Calculated properties

* FeB-type YNi (010) surface in Pnma, 8.1 Å thin film: r²SCAN electron work function 3.42 eV
* Cu1 Se1 in P4/nmm, sheet, 2 ML: PBE+D3(BJ) DOS near E_F (about ±0.2 eV) 0.723 states/eV per atom
* C1 Ge1 Re2 Y1 in Cmcm: r2SCAN+rVV10 (remark: doubtful: it includes the strain energy of another functional's geometry) formation energy per atom -0.37 eV/atom
* Bi1 Ge2 Sb1 Te5 (010) surface in Cm, 12.1 Å thin film: HSEsol computed smallest valence-to-conduction band gap at the same k-point 0.981 eV
* Ga1 In1 O3 in R3c: GGA-PBEsol harmonic mean of the directional hole effective masses 1.506 mₑ
* orthorhombic β-LiAlO2: r²SCAN electron effective mass 0.48 mₑ
* Ge1 Si1 Ti2 (110) surface in P2/m, 4.5 Å thin film: GGA-PBE mean distance to the closest neighbouring atom 2.656 Å, film thickness (nucleus to nucleus) 2.873 Å, shortest nearest-neighbor distance 2.642 Å
* NaCl-type TlBr (110) surface, 13.9 Å thin film: HSE06@PBE E_vac − E_VBM 5.77 eV
* w-BN (11-20) surface in P6_3mc, 5.1 Å thin film: GGA-PBEsol EA 2.76 eV [experimental value: BN (cubic, F-43m): electron affinity -0.3 eV]
* Pt1 S3 Se3 Sn3 Te2 in Pm: GGA-PBE (remark: doubtful: it includes the strain energy of another functional's geometry) formation energy per atom -0.25 eV/atom
* alpha-GeSe in Pnma, sheet, 2 ML: DFT-LDA EA 3.71 eV [experimental value: GeSe (Pnma): electron affinity 4.27 eV (ionisation energy less the band gap)]
* InAlPSb in R3m, (11-20) surface, 4.3 Å film: PW91 EA 3.48 eV
* Al1 Br2 Cl4 Sc1 in P-1: PET-OMat-S (machine-learned potential) bulk modulus 24 GPa
* Ti3CN2 in P-3m1, neutral C-on-N antisite, 24-atom cell: GGA-PBE DOS near E_F (about ±0.4 eV) 0.345 states/eV per atom
* L12 PtNi3 (111) surface, 4.2 Å thin film: PW91 DOS near E_F (about ±0.2 eV) 1.840 states/eV per atom, DOS spin polarization near E_F -79.13 %, largest local magnetic moment (spin contribution) 0.764 μB
* I2 Pb1 in P6_3mc, sheet, number of layers: 1: RPBE+D3 EA 3.25 eV
* Ga3Al3N5As in Cm, Zn substituting for Ga (site 3 of 3), 16.7% Zn: GGA-PBE lattice parameter a 12.42 Å, lattice constant b 3.223 Å, lattice constant c 7.947 Å, average bond length at the dopant site (4 nearest neighbors) 2.056 Å, volumetric strain based on volume per atom -0.541 %
* Al1 In3 P4 in R3m, Fe atom occupying an Al lattice site (Fe_Al), 1-in-4 replacement: DFT-LDA (remark: doubtful) substitution energy 2.66 eV
* Cd1 Mg1 O1 S2 Zn1 in Cmc2_1: HSE06@PBE computed band gap E_g 2.06 eV
* Al3 C6 Hf2 Nb1 in C2: optB88-vdW (remark: doubtful: it includes the strain energy of another functional's geometry) Hf5NbC6–Al5NbC6 mixing energy (C2/m endmembers as reference) 108.4 meV atom⁻¹
* O4 Si1 W1 in Cmmm: GGA-PBEsol atomic volume 9.4 Å3/atom
* B1 Fe2 in I4/mcm: r²SCAN DOS near E_F (about ±0.4 eV) 0.467 states/eV per atom, DOS spin polarization near E_F -45.65 %, largest local magnetic moment (spin contribution) 2.440 μB [experimental value: ordered moment 1.9 μB (tetragonal CuAl2-type, for Fe)]
* Al1 In2 P2 Sb1 in Imm2: PW91 electron effective mass 0.06 mₑ
* Hf2 N3 Nb1 (001) surface in Cmcm, 6.7 Å thin film: PET-OMAD-S (machine-learned potential) surface energy γ 1.29 J/m2
* Cd1 I2 in R-3m: PBE+D3(BJ) lattice parameter a 4.244 Å, lattice constant c 61.30 Å, mass density 5.723 g/cm3, mean distance to the closest neighbouring atom 3.001 Å, mean interlayer d-spacing 6.811 Å [experimental value: Cd1 I2 (α, hexagonal): density 5.67 g/cm³ (303 K)]
* Al1 As4 B3 in P-43m: PET-OMat-S (machine-learned potential) shear sound speed (polycrystalline) 4.056 km s⁻¹, Debye temperature derived from elastic moduli 525.5 K
* Ti5SiN8 in I-4, neutral Si-on-Ti antisite (site 1 of 2), 28-atom cell, from the pure elements: GGA-PBE defect formation enthalpy ΔH_f 0.74 eV
* Ge2SiC3 in Cm, neutral Si-on-C antisite (site 3 of 3), 36-atom cell, from the pure elements: PBE+D3(BJ) (remark: doubtful: it includes the strain energy of another functional's geometry) defect formation enthalpy ΔH_f 0.89 eV
* S3 Se1 Sn1 Ti1 in P3m1, Sb atom occupying a S lattice site (Sb_S) (site 1 of 3), doped at 1 in 12, biaxially strained by +1.6% in the (0001) plane: SevenNet-0+D3(BJ) (machine-learned potential) substitution energy 1.25 eV
* Fe1 Ni1, (110) film, film thickness ~9 Å, {100}-oriented with respect to the parent cubic axes: GGA-PBEsol electron work function 4.70 eV
* Ni1 Pd1 Si1 in P31m, Ge atom occupying a Si lattice site (Ge_Si) (next to 6 Ni and 3 Pd), 1-in-9 replacement: GGA-PBEsol substitution energy 0.86 eV
* HfTa2Nb2C5 in Cm, B substituting for C (next to 3 Nb and 3 Ta), 1 in 15: r2SCAN+SOC (remark: doubtful: it includes the strain energy of another functional's geometry) substitution energy 0.08 eV